Calculated properties

At the GGA-PBEsol level, titanium nitride shows a volume per atom of 9.3 Å3/atom. As measured, it has a volume of 9.49 Å³/atom (diffraction). According to optB86b-vdW, cadmium orthosilicate (No. 70) has a volume per atom of 12.6 Å3/atom. At the r²SCAN+rVV10 level, Eu1 P2 Zn2 (No. 164) shows a volume per atom of 19.4 Å3/atom. According to optB88-vdW, Pd2ZrSn (Fm-3m) has a volume per atom of 18.2 Å3/atom. At the RPBE level, A15 trimolybdenum silicide (No. 223) shows a volume per atom of 15.0 Å3/atom. Measurements on it find a volume of 14.58 Å³/atom (diffraction). At the B3LYP level, thallium bismuth sulfide (No. 166) shows a volume per atom of 29.0 Å3/atom. Measurements on TlBiS2 (R-3m) find a volume of 26.59 Å³/atom (295 K, diffraction). At the rVV10 level, antiferroelectric orthorhombic sodium niobate (No. 57) shows a volume per atom of 12.2 Å3/atom. Experimentally, it has a volume of 11.88 Å³/atom (diffraction). According to PBE+D3, B1 lithium bromide has a volume per atom of 19.4 Å3/atom. Experimentally, it has a volume of 20.81 Å³/atom (diffraction). At the PBE0 level, xenotime yttrium phosphate shows a volume per atom of 11.9 Å3/atom. When YPO4 (I41/amd) is measured, the volume is 11.94 Å³/atom (diffraction). At the r²SCAN-L level, Cu3Au-type PdAu3 shows a volume per atom of 17.4 Å3/atom. At the HSEsol level, vanadium(III) chloride (No. 148) shows a volume per atom of 25.0 Å3/atom. In the lab, VCl3 (R-3) shows a volume of 22.62 Å³/atom (diffraction). According to r²SCAN0, hexagonal close-packed rhenium has a volume per atom of 14.4 Å3/atom. Experimentally, it has a volume of 14.71 Å³/atom (diffraction).